First-principles data

When unstrained Ga2O3 (C2/m) is measured, the volume is 10.44 Å³/atom (273 K, diffraction). When α-Ga₂O₃ (space group R3̄c) (-1.5% uniaxial strain along [1-100]) is calculated with LDA, the mean atomic volume is 9.5 Å^3/atom.
When K2CdZnBi2 (space group P-6m2) is calculated with rVV10, the mean atomic volume is 36.1 Å^3/atom.
When CdHgSeTe (space group R3m) (at 3 GPa) is calculated with Stillinger-Weber (force field), the mean atomic volume is 28.9 Å^3/atom.
We ran PET-MAD-S 1.6 (machine-learned potential) on HfIr₂Si₄Ti (space group Pm) (+2% biaxial strain in the (001) plane) and found that its mean atomic volume is 15.2 Å^3/atom.
When LaI3 (space group P63/m) is calculated with PBE+D3(BJ), the mean atomic volume is 38.3 Å^3/atom.
When Co₄Ge₃Si (space group Cm) is calculated with PBEsol, the mean atomic volume is 12.5 Å^3/atom.
When GeHf₃O₈ (space group Cmmm) (at 3 GPa) is calculated with r2SCAN, the mean atomic volume is 10.1 Å^3/atom.
We ran r2SCAN on NbGe2 (space group I4/mmm) and found that its mean atomic volume is 16.3 Å^3/atom.